| Formula | Space group | Case | Functional | Remark | Result | lab value |
|---|---|---|---|---|---|---|
| spinel GeCu₂O₄ | - | - | PBEsol+DMFT | not the ground state | largest lasting moment of a d shell in the paramagnet 0.859 μB; largest instantaneous moment of a d shell 0.940 μB | - |
| In2Ga2P3As | R3m | neutral P vacancy (site 3 of 6), 48-atom cell, from the pure elements | r2SCAN | - | defect formation energy 3.08 eV | - |
| monoclinic MnCo₂Se₆ | C2/m, #12 | sheet, 2 layers | HISS | - | work function 6.20 eV | - |
| Na2ThP2 | P-3m1 | (11-20) surface, 10.9 Å film | r2SCAN-L | doubtful: it includes the strain energy of another functional's geometry | surface energy 0.91 J/m² | - |
| bcc vanadium (111) | - | 12.0 Å film | LDA | - | work function 4.09 eV | V (Im-3m): work function 4.3 eV |
| triclinic MgZr₆N | P1̄, #2 | Hf-on-Zr substitution (Hf_Zr) (14-fold site), 1 in 18 | vdW-DF-cx | doubtful: it includes the strain energy of another functional's geometry | substitution energy 0.09 eV | - |
| triclinic Pd₅S₂ | P1̄, #2 | Cu-on-Pd substitution (Cu_Pd) (10-fold site), 1 in 20 | rev-vdW-DF2 | doubtful: the average over energy may be far from the value at the Fermi level itself, and can even change the other way | density of states within about 0.4 eV of the Fermi level 0.600 states/eV per atom | - |
| Ca4Ag2ZnGa | R-3m | (11-20) surface, 5.1 Å film | PBEsol | - | calculated band gap 0.00 eV | - |